Compound; Symmetry; Case; Theory; Result; measured
AlAsPdTi; Pmn2_1, orthorhombic; +1.6% strain applied along the [010] axis; DFT-r2SCAN; density of states N(E) averaged over approximately E_F ± 0.2 eV 0.555 states/eV per atom; -
MoSeTe; P6_3mc, hexagonal; under biaxial strain of +1% in the (0001) plane; PBE+D3(BJ); lattice strain perpendicular to the (0001) planes -0.428 %; -
rock-salt SrSe; Fm-3m; -; CHGNet 0.3.0+D3(BJ) (machine-learned potential); volume 30.1 A^3/atom; volume 30.23 Å³/atom (diffraction)
hematite (iron sesquioxide); -; under biaxial strain of +1.5% in the (0001) plane; MACE-MPA-0 (machine-learned potential); "strain energy 4.710 meV/atom; mean in-plane normal stress in the tension-positive convention 4.657 GPa"; -